First-principles data

We ran r2SCAN meta-GGA on SrGaSb (space group P3m1) and found that its atomic volume is 29.6 Å³/atom.
We ran PET-MAD-S 1.6 (machine-learned potential) on β-Si3N4 (space group P63/m) (at 6 GPa) and found that its atomic volume is 10.1 Å³/atom. Experiment gives Si3N4 (P63/m) at ambient pressure a volume of 10.39 Å³/atom (150 K, diffraction).
We ran r2SCAN+SOC on tetragonal Sc4IrPd3 (space group P4/mmm) and found that its atomic volume is 17.5 Å³/atom.
We ran MACE-MPA-0 (machine-learned potential) on tetragonal MnFe2Al3 (space group P4/mmm) and found that its atomic volume is 12.2 Å³/atom.
When Cu5Si (space group P-62m) is calculated with SevenNet-l3i5 (machine-learned potential), the atomic volume is 11.9 Å³/atom.
We ran vdW-DF-cx on rhombohedral Ag5Sn (space group R32) (+3.6% equibiaxial strain in (10-10)) and found that its atomic volume is 18.8 Å³/atom.
We ran DFT (PBEsol) on hexagonal WC (space group P-6m2) (-1.5% equibiaxial strain in (11-20)) and found that its atomic volume is 10.1 Å³/atom. When unstrained WC (P-6m2) is measured, the volume is 10.38 Å³/atom (diffraction).
When rhombohedral ordered Hg0.5Cd0.5Se (space group R3m) is calculated with r2SCAN meta-GGA, the atomic volume is 29.2 Å³/atom.
We ran r2SCAN+D3(BJ) on TaTiMoS6 (space group P3m1) and found that its atomic volume is 18.7 Å³/atom.
We ran r2SCAN meta-GGA on monoclinic ordered In1.5Al0.5SbTe3 (space group C2/m) and found that its atomic volume is 31.0 Å³/atom.
We ran HSE06 hybrid DFT on In3AlAsSb3 (space group Cm) and found that its atomic volume is 31.8 Å³/atom.
We ran r2SCAN+rVV10 on TiIrCoGe (space group I-4m2) (-1% uniaxial strain along [001]) and found that its atomic volume is 13.1 Å³/atom.